{"compound": "MnGe (10-11) surface", "space_group": "P6/mmm", "system": "10.8 Å film", "method": "hybrid DFT (HSE06)", "density of states within about 0.2 eV of the Fermi level [states/eV per atom]": 0.302, "spin polarisation near the Fermi level [%]": -24.83, "largest spin moment on one atom [μB]": 3.953}
{"compound": "Y2Ge5", "space_group": "Pmmn", "system": "(100) surface, 5.8 Å film", "method": "DFT (r2SCAN)", "mean distance to the nearest neighbour [Å]": 2.617, "distance between the film's outermost nuclei [Å]": 4.217, "shortest distance between two atoms [Å]": 2.439}
{"compound": "BaWN3", "space_group": "P1", "system": "C at the N position (site 5 of 6), 1 in 18", "method": "DFT (r2SCAN)", "lattice constant a [Å]": 3.736, "lattice constant b [Å]": 6.597, "lattice constant c [Å]": 6.901, "mean distance from the doped site to its nearest neighbour [Å]": 1.360, "change in volume per atom [%]": 0.812}
{"compound": "SrGa5 (10-10) surface", "space_group": "P6/mmm", "system": "11.8 Å film", "method": "DFT (PBEsol)", "work function [eV]": 4.14}
{"compound": "Ba2V2O7", "space_group": "C2/m", "method": "GW (G0W0 from r2SCAN)", "calculated smallest direct gap [eV]": 6.243, "lab value": "Ba2V2O7 (P-1): band gap 3.09 eV (powder, UV-visible absorption edge)"}
{"compound": "Mg3Cd3Zn2S8", "space_group": "P-4", "system": "neutral native Zn interstitial, 32-atom cell", "method": "DFT (PBEsol)", "calculated widest gap near the Fermi level [eV]": 0.971, "calculated gap between filled and empty levels [eV]": 0.391}
{"compound": "InSb5Te9", "space_group": "P3m1", "system": "neutral Te vacancy (site 3 of 9), 45-atom cell, from the pure elements", "method": "rVV10", "formation energy [eV]": 1.64}
{"compound": "Ca2TiPb3O10", "space_group": "P-1", "method": "hybrid DFT (HSE06)", "remark": "doubtful: it includes the strain energy of another functional's geometry", "energy of mixing from CaTi2O5 and CaPb2O5 in the P-1 structure [meV/atom]": 32.52}
{"compound": "S", "space_group": "P212121", "system": "neutral vacancy (site 1 of 4), 32-atom cell", "method": "HSE06+D3(BJ)", "calculated widest gap near the Fermi level [eV]": 2.821, "calculated gap between filled and empty levels [eV]": 2.821, "lab value": "undoped S (Fddd): band gap 2.5 eV"}
{"compound": "Y3RhNi (0 1 0) surface", "space_group": "P21/m", "system": "7.9 Å film", "method": "vdW-DF3-opt2", "work function [eV]": 3.26}
{"compound": "Cu8P", "space_group": "I4/mmm", "method": "vdW-DF2", "density of states within about 0.2 eV of the Fermi level [states/eV per atom]": 0.292}
{"compound": "HfZr4CN4", "space_group": "I4mm", "method": "DFT (r2SCAN)", "remark": "doubtful", "density of states within about 0.4 eV of the Fermi level [states/eV per atom]": 0.273}
{"compound": "Hf8Sn (1 0 0) surface", "space_group": "I4/mmm", "system": "14.2 Å film", "method": "DFT (PBEsol)", "mean distance to the nearest neighbour [Å]": 3.034, "distance between the film's outermost nuclei [Å]": 12.38, "shortest distance between two atoms [Å]": 2.961}
{"compound": "Fe6Co2Pt", "space_group": "Immm", "method": "PET-OMat-S (machine-learned potential)", "formation energy [eV/atom]": -0.05}
{"compound": "Sr2La2O5 (0 0 1) surface", "space_group": "Cmce", "system": "13.6 Å film", "method": "DFT (r2SCAN)", "ionization energy [eV]": 4.03}
{"compound": "LiRuO3", "space_group": "R-3c", "method": "DFT (PBEsol)", "remark": "doubtful: a missing or small moment may come from starting with too little spin, or none", "density of states within about 0.4 eV of the Fermi level [states/eV per atom]": 0.624}
{"compound": "LuYO4", "space_group": "Cm", "system": "(010) surface, 3.6 Å film", "method": "DFT (PBEsol)", "ionization energy [eV]": 4.75}
{"compound": "WMoGeSi3", "space_group": "P4mm", "system": "Ga substituting for Si (next to 4 Ge, 1 Mo, 1 Si and 4 W), 1 in 12", "method": "DFT (PBEsol)", "density of states within about 0.4 eV of the Fermi level [states/eV per atom]": 0.216}
{"compound": "NbCrN", "space_group": "P4/nmm", "system": "Hf at the Nb position, 1 in 8", "method": "PBEsol+DMFT", "largest lasting moment of a d shell in the paramagnet [μB]": 0.132, "largest instantaneous moment of a d shell [μB]": 1.929}
{"compound": "Ti2VGe6", "space_group": "C222", "method": "DFT (PBEsol)", "bulk modulus [GPa]": 135}
{"compound": "Na5AuBr4", "space_group": "C2/m", "method": "SOGGA", "remark": "doubtful", "mean electron effective mass [m_e]": 0.66}
{"compound": "ScPtGaAl", "system": "(110) film, about 12 Å thick (on the ordered crystal's own axes)", "method": "rev-vdW-DF2", "work function [eV]": 3.53}
{"compound": "AgAlSnTe4", "space_group": "I-4", "system": "Zn at the Al position, 1 in 5", "method": "DFT (r2SCAN)", "lattice constant a [Å]": 6.271, "lattice constant c [Å]": 11.97, "mean distance from the doped site to its 4 nearest neighbours [Å]": 2.657, "change in volume per atom [%]": -1.103}
{"compound": "EuCd2Sb2 (0001) surface", "space_group": "P-3m1", "system": "14.9 Å film", "method": "DFT (r2SCAN)", "remark": "doubtful", "density of states within about 0.2 eV of the Fermi level [states/eV per atom]": 0.432}
{"compound": "FeCo4PdPt5Cu", "space_group": "Pm", "method": "EAM (force field)", "volume [Å³/atom]": 12.9}
{"compound": "Nb2SSe3", "space_group": "P-6m2", "system": "neutral N at an interstitial site, 36-atom cell", "method": "HSEsol", "density of states within about 0.4 eV of the Fermi level [states/eV per atom]": 0.496}
{"compound": "zircon-type YVO4", "method": "DFT (PBEsol)", "static dielectric constant": 11.5, "lab value": "static permittivity 11.03 (polycrystal, microwave TE01δ resonator)"}
{"compound": "Ca2AgGaN (0 1 0) surface", "space_group": "P21/m", "system": "7.2 Å film", "method": "r2SCAN+SOC", "calculated band gap [eV]": 0.00}
{"compound": "low-temperature orthorhombic La2CuO4", "system": "F at the O position (6-fold site), 1 in 16", "method": "DFT (r2SCAN)", "substitution energy [eV]": -0.68}
{"compound": "A15 Cr3Si", "system": "Na at the Cr position, 1 in 24", "method": "r2SCAN+rVV10", "remark": "doubtful", "density of states within about 0.4 eV of the Fermi level [states/eV per atom]": 0.640, "spin polarisation near the Fermi level [%]": 3.49, "net spin moment of the cell [μB]": 1.202, "largest spin moment on one atom [μB]": 1.671}
{"compound": "Pb5S4Te", "space_group": "Immm", "method": "DFT (PBEsol)", "volume [Å³/atom]": 27.2}
{"compound": "Sb2Se3 (0 1 0) surface", "space_group": "P21/m", "system": "4.0 Å film", "method": "DFT (r2SCAN)", "calculated smallest direct gap [eV]": 2.045, "lab value": "bulk Sb2Se3 (orthorhombic, Pnma): smallest direct gap 1.17 eV (298 K)"}